Calculated properties

Task: estimate the DFT (PBE) result for Ba1 Hf1 O6 Sn1 Sr1 in I-4.
Answer: computed band-gap energy 3.76 eV

Task: estimate the DFT (PBEsol) result for Ba2 Ca1 O6 W1 in I4/m (-1.2% (110) biaxial strain).
Answer: computed band-gap energy 2.90 eV
When unstrained Ba2 Ca1 O6 W1 (I4/m) is measured, the optical gap is 3.6 eV (at room temperature, from the onset of optical absorption).

Task: estimate the DFT (PBE) result for InSc3N4 in P-6m2.
Answer: computed band-gap energy 1.21 eV

Q: What does GW (G0W0 from PBE) give for Li3OCl in Pm-3m (+2.25% biaxial strain in the (111) plane, other dimensions held)?
A: The computed band-gap energy is 6.95 eV.

Task: estimate the DFT-LDA result for WMoSe4 in P-6m2.
Answer: computed band-gap energy 0.73 eV
In the lab, Mo0.5W0.5Se2 (monolayer, P63/mmc) shows an optical gap of 1.65 eV (monolayer, 12 K, photoluminescence).

Q: What does DFT (PBE) give for Ge1 O6 Si2 in C222 (+3% (010) biaxial strain)?
A: The computed band-gap energy is 4.42 eV.

Q: What does GLLB-SC give for Mg1 O3 Zn2 in Cmc21 (+0.8% axial strain in the [010] direction)?
A: The computed band-gap energy is 3.25 eV.
In the lab, Mg1 O3 Zn2 (alloy, P63mc) shows a band gap of 3.99 eV (film, optical transmission).

Q: What does B3LYP give for Ba2PbTi3O9 in P4/mmm?
A: The computed band-gap energy is 3.49 eV.

Q: What does revPBE give for hexagonal BN (-2.4% axial strain in the [11-20] direction)?
A: The computed band-gap energy is 3.53 eV.
Experimentally, unstrained BN (h-BN, P63/mmc) has a band gap of 6.1 eV.

Q: What does HSE06@PBE give for AgI-IV?
A: The computed band-gap energy is 2.19 eV.
Experiment gives AgI (phase not stated) a band gap of 2.8 eV (direct).

Q: What does GW (G0W0 from PBE) give for rock salt BaSe in Fm-3m (+0.8% (001) biaxial strain)?
A: The computed band-gap energy is 3.22 eV.
Measurements on unstrained BaSe (Fm-3m) find a band gap of 3.58 eV.

Task: estimate the DFT (PBE) result for Mo1 W1 in P4/mmm.
Answer: computed band-gap energy 0.00 eV